Calculated properties

hexagonal CeZn5 (space group #191), under biaxial strain of +2.4% in the (11-20) plane, other dimensions fixed | DFT (PBEsol) (remark: doubtful) | DOS within ~0.2 eV of EF 1.337 states/eV per atom | spin polarisation near the Fermi level 60.67 %
hexagonal MoRu (space group #187), +2.4% (0001) biaxial strain | DFT-LDA | DOS within ~0.2 eV of EF 1.061 states/eV per atom | ⟨vF⟩ 4.556 10⁵ m/s | elastic strain energy 28.75 meV atom⁻¹ | mean in-plane normal stress in the tension-positive convention 13.14 GPa
hexagonal Hf5CuSn3 (space group #193), +2% (0001) biaxial strain | DFT (PBE) | DOS within ~0.4 eV of EF 0.708 states/eV per atom
rhombohedral Sb2SeTe2 (space group #160), uniaxial strain ε = +1% along [11-20] | PBE+D3(BJ) | elastic strain energy 0.491 meV atom⁻¹ | longitudinal stress in uniaxial tension (+) or compression (−) 0.535 GPa
rhombohedral ordered Sn0.25Ge0.625Si0.125 (space group #160) | PW91 (remark: doubtful) | DOS within ~0.2 eV of EF 0.060 states/eV per atom
hexagonal ordered Ge0.5Si0.5C (space group #187), -0.75% (0001) biaxial strain | r²SCAN+rVV10 | elastic strain energy 3.764 meV atom⁻¹ | mean in-plane normal stress in the tension-positive convention -5.274 GPa
orthorhombic Hf3Si3N8 (space group #44) | r2SCAN meta-GGA | effective mass of electrons 0.50 mₑ
tetragonal KLaZr2O6 (space group #121), +0.8% (001) biaxial strain | DFT (PBE) | hole eff. mass (directional harmonic avg.) 1.373 mₑ | elastic strain energy 1.308 meV atom⁻¹ | mean in-plane normal stress in the tension-positive convention 2.075 GPa
In3GaSb4 (space group P3m1) | PET-OMAD-S (machine-learned potential) | atomic volume 33.1 A^3/atom
orthorhombic RhCu5Al6 (space group #47) | r²SCAN+SOC (remark: doubtful: it includes the strain energy of another functional's geometry) | formation energy -0.38 eV atom⁻¹
YAlBN3 (space group Cmcm) | rev-vdW-DF2 | effective mass of electrons 0.47 mₑ
α-quartz GeO2 (space group #154) | revPBE+D3 | formation energy -1.41 eV atom⁻¹ [experimental value: formation enthalpy -131.7 kcal/mol (quartz type)]
YInGa2O6 (space group R3) | MACE-MPA-0 (machine-learned potential) | B0 163 GPa
monoclinic ordered In0.5Ga0.5Se0.5Te0.5 (space group #8), -0.75% (100) biaxial strain | PBE+D3(BJ) | atomic volume 29.2 A^3/atom
SnS2 (space group P63/mmc) | PBE+D3(BJ) (remark: doubtful) | lattice parameter c 11.74 Å
hcp Cu (space group #194), at 9 GPa | PET-OMAD-S (machine-learned potential) | lowest optical phonon frequency at Γ (imaginary shown as negative) 114.9 1/cm
rhombohedral ZnGeCl6 (space group #148) | DFT (PBE) | atomic volume 22.7 A^3/atom
hexagonal ordered Ta0.5Nb0.5C (space group #187) | MACE-MPA-0 (machine-learned potential) | Hill-averaged shear modulus GH 77.39 GPa | VRH Young's modulus 212.9 GPa
trigonal ordered In0.5Ga0.5N (space group #156) | mBJ | calculated smallest direct gap 1.185 eV [experimental value: In0.5Ga0.5N (alloy, wurtzite, P63mc): band gap 1.75 eV (film, 295 K, optical absorption)]
orthorhombic InGaAlSb3 (space group #44), uniaxially strained by +1% along [001], zero transverse strain | DFT (PBEsol) (remark: without LO-TO splitting) | ω_max(Γ) 312 1/cm
trigonal Ge2SbScTe5 (space group #156), uniaxial strain ε = -1% along [1-100] | HSE06 hybrid DFT | calculated bandgap 0.62 eV
Cd2Cu3S3Se2 (space group R3m) | MACE-MPA-0 (machine-learned potential) | elastic stiffness constant C44 13.17 GPa
trigonal InGa2PAs2 (space group #156), uniaxial strain ε = +1% along [11-20] | PET-OMat-S (machine-learned potential) | atomic volume 24.9 A^3/atom
rhombohedral RbSbCrO4 (space group #148) | r2SCAN meta-GGA | magnetization M 0.43 μB/atom
rhombohedral Co2PI (space group #166) | MACE-MPA-0 (machine-learned potential) | Hill-averaged shear modulus GH 36.97 GPa | VRH Young's modulus 96.64 GPa | elastic stiffness constant C11 192.3 GPa | elastic stiffness constant C12 89.97 GPa | elastic stiffness constant C13 34.38 GPa | elastic stiffness constant C33 105.6 GPa
α-cristobalite-like CO2 | DFT (PBE) | atomic volume 7.8 A^3/atom [experimental value: CO2 (Pa-3): volume 14.82 Å³/atom (150 K, diffraction)]
orthorhombic SiC (space group #44) | GFN1-xTB (tight binding) | calculated smallest direct gap 1.121 eV [experimental value: SiC (cubic, F-43m): smallest direct gap 6.0 eV (300 K)]
tetragonal LaYAl2O6 (space group #121), uniaxially strained by +1.6% along [100], zero transverse strain | DFT (PBE) | calculated bandgap 3.69 eV
orthorhombic Na3PAs2I2 (space group #42) | PBE+D4 (remark: doubtful: it includes the strain energy of another functional's geometry) | formation energy -0.54 eV atom⁻¹
orthorhombic ordered Cd0.25Zn0.5Hg0.25Se0.5Te0.5 (space group #35), applied [010]–[100] shear of +6.75% | HSE06@PBE | calculated bandgap 0.86 eV
orthorhombic Pb3Zr2TiO9 (space group #38), -3% (100) biaxial strain | r²SCAN0 (remark: doubtful: the step to a band edge, which was taken from another method's bands, may not hold here) | calculated bandgap 5.02 eV
trigonal LaAlSc2O6 (space group #156) | SevenNet-l3i5 (machine-learned potential) | lowest optical phonon frequency at Γ (imaginary shown as negative) -123.4 1/cm